First-principles data

Crystal & Space group & System & Theory & Remark & Work function [eV] & observed \\
\hline
(110)-oriented tetragonal VTiCN surface & P4/mmm & film thickness 6.2 Å & r2SCAN+rVV10 & - & 3.58 & - \\
AuSn2 & Fm-3m & (111) surface, 15.4 Å film & DFT (LDA) & - & 4.32 & - \\
PtZnGa8 & - & (010) film, about 12 Å thick (on the ordered crystal's own axes), with Ge for the outermost Ga & PW91 & - & 4.68 & - \\
HfZrC2 & R-3m & (11-20) surface, 9.9 Å film & DFT-PBE & - & 3.36 & - \\
(110)-oriented cubic AlCoNi surface & F-43m & film thickness 3.9 Å & DFT (LDA) & - & 4.51 & - \\
AlCaSi & - & (11-20) slab, ~10 Å thick, indexed on the ordered crystal's axes & PBE+D4 & - & 4.13 & - \\
carbon & - & substitutional F atom (F_{C}) in a sheet, substitution level 1/32 & DFT-PBE & doubtful & 4.84 & - \\
Pd2GeSi & Pmn21 & (100) surface, 5.2 Å film & DFT (LDA) & - & 4.82 & - \\
rhombohedral germanium selenide & - & isolated sheet, 5L & rSCAN & doubtful & 5.25 & GeSe (Pnma): work function = 5.27 eV (photoemission) \\
(110)-oriented cubic ordered Ta0.25Nb0.75 surface & Fm-3m & film thickness 6.9 Å & DFT (LDA) & - & 5.18 & - \\
BiSnSbSe4 & - & Bi-site Cd (Cd_{Bi}) in a sheet, substitution level 1/4 & DFT-PBEsol & doubtful & 5.59 & - \\
(001)-oriented orthorhombic Cr2WSi6 surface & C222 & film thickness 12.8 Å & DFT-PBEsol & doubtful & 4.36 & - \\
(110)-oriented orthorhombic chromium tetraboride surface & Immm & film thickness 4.9 Å & DFT-PBEsol & doubtful & 5.27 & - \\
(11-20)-oriented rhombohedral TaZrC2 surface & R-3m & film thickness 6.4 Å & DFT-PBE & - & 3.70 & - \\
(0001)-oriented hexagonal cesium surface & P63/mmc & film thickness 17.6 Å & DFT-PBE & - & 2.07 & Cs (bcc, Im-3m): work function = 2.14 eV (polycrystal, photoelectric) \\
(001)-oriented FeSi-type ruthenium monosilicide surface & - & film thickness 4.7 Å & DFT-r2SCAN & - & 4.54 & - \\
(10-10)-oriented trigonal SbTe surface & P-3m1 & film thickness 12.4 Å & DFT-PBEsol & - & 4.13 & - \\
(11-20)-oriented rhombohedral Zr2CN surface & R-3m & film thickness 9.9 Å & rVV10 & - & 3.49 & - \\
V3S4 & P63/m & (0001) surface, 8.0 Å film & rev-vdW-DF2 & - & 4.94 & - \\
(100)-oriented monoclinic GaRu2P surface & P21 & film thickness 14.3 Å & DFT-PBE & - & 4.53 & - \\
niobium nitride & - & (10-10) slab, around 8 angstroms thick, outermost niobium swapped out for zirconium & DFT-PBE & - & 3.57 & - \\
ZrTiTe3Se & - & sheet & r2SCAN+SOC & - & 4.97 & - \\
(100)-oriented tetragonal BiCuOTe surface & P4/nmm & film thickness 6.1 Å & DFT-PBE & doubtful & 3.64 & - \\
rhombohedral ZnMnPCl & R3m & isolated sheet, 2L & DFT (LDA) & not the ground state; doubtful & 5.11 & - \\